Cu2SiS3 (Cmc2_1, no. 36), -1% uniaxial strain along [100]; B3LYP; theoretical smallest direct gap 2.937 eV; energy relative to the unstrained cell 0.566 meV/atom; uniaxial stress, positive in tension -0.988 GPa; vs experiment: unstrained Cu2SiS3 (Cc): band gap 2.56 eV (powder)
SrBaCu2As2 (P-3m1, no. 164); HSE12 (remark: doubtful); theoretical smallest direct gap 1.120 eV